[DFT-HSE06] RuRhAl12 (space group Amm2), neutral aluminum vacancy (next to 9 Al and 2 Ru), 28-site supercell: density of states within about 0.4 eV of the Fermi energy = 0.237 states/eV per atom
[r2SCAN+SOC] Sr3Pt4Ge2 (space group C2/m), lanthanum on the strontium site (12-fold site), 1 in every 9 substituted: density of states within about 0.4 eV of the Fermi energy = 0.400 states/eV per atom
[SOGGA11] Ti4As3 (space group I-43d), scandium on the titanium site, 1 in every 16 substituted: density of states within about 0.4 eV of the Fermi energy = 0.860 states/eV per atom
[DFT-r2SCAN] Y4GeBi2Te (space group P2/m): length of lattice vector a = 7.577 angstrom, b lattice parameter = 4.362 angstrom, cell parameter along the c axis = 7.579 angstrom
[rVV10] osmium disilicide (space group Cmce), manganese on the osmium site (site 2 of 2), 1 in every 8 substituted (remark: doubtful: it includes the strain energy of another functional's geometry): substitution energy E_sub = 0.43 eV
[DFT-PBEsol] PrAgSb2 (space group P4/nmm), (100) facet, film thickness 6.5 Å: surface energy σ = 1.07 J/m^2
[DFT-HSE06] In3N2P (space group Cc): computed width of the largest electronic gap close to E_F = 0.330 eV, computed energy of the lowest unoccupied state relative to the highest occupied state = 0.330 eV
[BLYP] Ca2MgZnBi4 (space group C2), gold on the zinc site, 1 in every 4 substituted (remark: doubtful: it includes the strain energy of another functional's geometry): substitution energy E_sub = -0.38 eV
[DFT-r2SCAN] scandium phosphate (space group Cmcm): atomic volume = 11.8 Å³/atom [observed: ScPO4 (I41/amd): volume = 10.43 Å³/atom (diffraction)]
[MACE-MPA-0 (machine-learned potential)] Ti2CO (space group I41/amd) (remark: without LO-TO splitting): highest Γ-point phonon frequency = 677 cm-1
[DFT-PBEsol] cotunnite hafnium oxide (space group Pnma), copper on the hafnium site, Cu doping level: 25%: total magnetic moment per cell = 1 Bohr magnetons, maximum site-projected spin moment = 0.370 Bohr magnetons
[HSE12s] scandium aluminate (space group P21/m), (010) facet, film thickness 8.1 Å: computed electronic band gap = 5.04 eV
[mTASK] Sr2CaIn2As4 (space group C2/m), (010) facet, film thickness 8.5 Å: conduction band minimum below the vacuum level = 3.10 eV
[SCAN+rVV10] NiAs-type MgTe (space group P63/mmc), Rh substituting for Mg, 1 in 18 (remark: doubtful: it includes the strain energy of another functional's geometry): substitution energy E_sub = 2.31 eV
[r2SCAN+SOC] La4In3 (space group R-3), (11-20) surface, 14.6 Å film: electron work function = 2.67 eV
[PBEsol+SOC] Mg2MnCl6, sheet: maximum site-projected spin moment = 4.440 Bohr magnetons, maximum on-site orbital magnetic moment (absolute value) = 0.003 Bohr magnetons
[DFT-HSE06] InGa4PAs4 (space group R3m), (11-20) facet, film thickness 8.1 Å: computed electronic band gap = 1.72 eV
[DFT-PBEsol] HfTi3Au4 (space group Fmm2): bulk modulus K = 145 GPa
[DFT-PBEsol] HfZrB4 (space group P6/mmm) (remark: without LO-TO splitting): highest Γ-point phonon frequency = 810 cm-1
[DFT-r2SCAN] Li3OsO4 (space group C2/m) (remark: not the ground state): magnetic moment per atom = 0.29 μB per atom
[DFT-HSE06] ScBiSe (space group P4/nmm), neutral interstitial oxygen atom, 24-site supercell: density of states within about 0.4 eV of the Fermi energy = 0.306 states/eV per atom
[vdW-DF-cx] Pd8AgZn2, (010) film, film thickness ~10 Å, plane indexed on the ordered lattice: electron work function = 4.90 eV
[DFT-PBEsol] orthorhombic AgCNS: length of lattice vector a = 6.886 angstrom, b lattice parameter = 11.23 angstrom, cell parameter along the c axis = 4.090 angstrom [observed: a = 7.043, b = 11.219, c = 4.083 Å (diffraction, on the paper's own axes)]
[DFT-r2SCAN] NaYP2O7 (space group P21), Si substituting for P (site 1 of 2), 1 in 8: total magnetic moment per cell = 1 Bohr magnetons, maximum site-projected spin moment = 0.390 Bohr magnetons